compound; symmetry; functional; result; experiment
Nb5Si2P; I4/mcm; r²SCAN; "electric field gradient V_zz at Si 2.11 ×10²¹ V/m²; η of the EFG at Si 0.62; electric field gradient V_zz at P 2.55 ×10²¹ V/m²; η of the EFG at P 0.00"; -
CuHgF3; P-1; r²SCAN; "conduction-band effective mass at 12° from [01−1] 4.2 m_e; conduction-band effective mass at 19° from [011] 5.6 m_e"; -
TlCrTeO6; P-31c; r²SCAN; "Te–O nearest-neighbor distance 1.93 Å; Cr–O nearest-neighbor distance 1.97 Å; Tl–O nearest-neighbor distance 2.29 Å"; -
Sr2CoPdAs4; Amm2; r²SCAN; highest spin moment in any atom-centred sphere 1.34 Bohr magnetons; -
Sc6Sn2CN; P4/mmm; r²SCAN; "occupation n_2p per C atom 3.5; occupied C 2p band center relative to the Fermi level -3.01 eV; occupation n_2p per N atom 4.3; occupied N 2p band center relative to the Fermi level -4.68 eV"; -
Ce2Sb; I4/mmm; r2SCAN+rVV10; "volume-normalized absorption cross section of a small nanosphere in water (400–700 nm) 16 μm²/μm³; volume-normalized absorption cross section of a small nanosphere in water (700–1350 nm) 7.6 μm²/μm³"; -
Zr4V4Ni3Ru; Amm2; r²SCAN; "Zr 4d contribution to N(E_F) in states per eV per Zr atom 0.66; V 3d contribution to N(E_F) in states per eV per V atom 0.91; Ni 3d contribution to N(E_F) in states per eV per Ni atom 0.49; Ru 4d contribution to N(E_F) in states per eV per Ru atom 0.25"; -
RbTl(BF4)2; R-3m; r²SCAN; "ΔE_hull 11 meV/atom; cohesive energy (E_coh) 4.89 eV atom⁻¹; mass per unit volume 4.10 g/cm^3; formation energy E_f calculated with spin–orbit coupling (SOC) -3.015 eV atom⁻¹"; -
Zr5Ru3; P4/mmm; r²SCAN; "imaginary part of the dielectric constant due to interband transitions at 3 eV 19; imaginary part of the dielectric constant due to interband transitions at 5 eV 12"; -
Ba2Pd6AuB; R-3m; r²SCAN; "imaginary part of the dielectric constant due to interband transitions at 0.5 eV 29; imaginary part of the dielectric constant due to interband transitions at 0.75 eV 38; imaginary part of the dielectric constant due to interband transitions at 1 eV 28; imaginary part of the dielectric constant due to interband transitions at 1.25 eV 27; imaginary part of the dielectric constant due to interband transitions at 1.5 eV 20; imaginary part of the dielectric constant due to interband transitions at 2 eV 21"; -
SrPtGa3; I4mm; r²SCAN; total DOS at the Fermi energy calculated with SOC 0.40 per eV per atom; -
Sc2AuAl3; R-3m; r²SCAN; "reflectivity for light of wavelength 450 nm 45 %; reflectivity for light of wavelength 550 nm 53 %; reflectivity for light of wavelength 633 nm 57 %; reflectivity for light of wavelength 650 nm 57 %"; -
C4H2O3; P2_12_12_1; r2SCAN+rVV10; atomic volume 10.8 Å3/atom; volume = 11.48 Å³/atom (130 K, diffraction)
NaFeO3; R-3; HSE06; calculated minimum direct band gap 2.73 eV; -
hannayite ((NH4)2Mg3(HPO4)4·8H2O); -; r2SCAN+rVV10; "Bader partial charge averaged over N sites -1.21 e; Bader partial charge averaged over H sites 0.60 e; Bader partial charge averaged over Mg sites 1.78 e; Bader partial charge averaged over P sites 3.87 e; Bader partial charge averaged over O sites -1.47 e"; -
Ni7IrPt4; P-3m1; r²SCAN; density of states at the Fermi level 0.74 per eV per atom; -
Heusler ScPt2In; -; r²SCAN; "Sc 3d contribution to N(E_F) in states per eV per Sc atom 0.49; Pt 5d contribution to N(E_F) in states per eV per Pt atom 0.29; In 5s contribution to N(E_F) in states per eV per In atom 0.080; In 5p contribution to N(E_F) in states per eV per In atom 0.34"; -
Ta2NbPt3; Pmma; r²SCAN; "G-modulus 125 GPa; tensile modulus 323 GPa; Poisson's ratio 0.29; mass per unit volume 17.8 g/cm^3; modulus of hydrostatic compression 260 GPa; elastic anisotropy index Aᵁ 0.34"; -
rock-salt MnO; Fm-3m; GW (G₀W₀@r2SCAN); "calculated minimum direct band gap 3.25 eV; calculated E_g (with SOC) 2.76 eV; Z factor at the valence band edge 0.73; QP renormalization factor Z_CBM 0.80"; band gap = 3.6 eV (298 K)
C5H12BrNO; P2_1/m; r2SCAN+rVV10; "mean C Bader volume 8.1 Å³; mean H Bader volume 5.9 Å³; mean O Bader volume 14.4 Å³; mean N Bader volume 8.7 Å³; mean Br Bader volume 43.2 Å³"; -
LaGaAl; Pnma; r²SCAN; "CIELAB lightness L* 79; a* 1; b* coordinate in CIELAB colour space -3; CIE 1976 a,b chroma 3"; -
C12H12CoN4O4; C2/c; r2SCAN+rVV10; "occupation n_2p per N atom 3.8; occupied N 2p band center relative to the valence band maximum -5.60 eV; occupation n_1s per H atom 0.6; occupied H 1s band center relative to the valence band maximum -7.16 eV"; -
SrPaMo2O8; I-4; r2SCAN+U; Pa magnetic moment 0.19 Bohr magnetons; -
AgAu4In; C2/m; r²SCAN; "real part of the dielectric constant at a wavelength of 633 nm -15; ε″(633 nm) 8.4"; -
CuPtSe3; C2/m; r²SCAN; "electric field gradient V_zz at Cu 1.95 ×10²¹ V/m²; η of the EFG at Cu 0.56; Cu NQCC (absolute value) 10.4 MHz; Cu NQR frequency ν_NQR (highest line) 5.44 MHz"; -
Pr3MnBi5; P6_3/mcm; r2SCAN+rVV10; "total magnetic moment without the 4f contribution 3.89 μB per formula unit; magnetisation excluding the 4f contribution 0.17 T; Fermi-level spin polarization in percent (4f moments excluded) 31"; -
FePtCu2; I-4m2; r²SCAN; E_form -0.13 eV atom⁻¹; -
C10H9ClCuN2O5; C2/m; r2SCAN+rVV10; "ΔE_hull 511 meV/atom; cohesive energy (E_coh) 4.68 eV atom⁻¹; mass per unit volume 2.01 g/cm^3"; -
RbTlNpF6; P-31c; r²SCAN; E_form -3.31 eV atom⁻¹; -
C10H22; P-1; r2SCAN+rVV10; "B/G 1.81; longitudinal wave speed c_L 4.18 km/s; v_t 2.36 km/s; mean sound speed 2.62 km/s; θ_D 403 K; κ_L,min 1.3 W/(m·K)"; -
C13H15ClN2O4; P-1; r2SCAN+rVV10; E(VB) − E(VB−1) 0.38 eV; -
Pd3VSe4; P-43m; r2SCAN+rVV10; E_form -0.42 eV atom⁻¹; -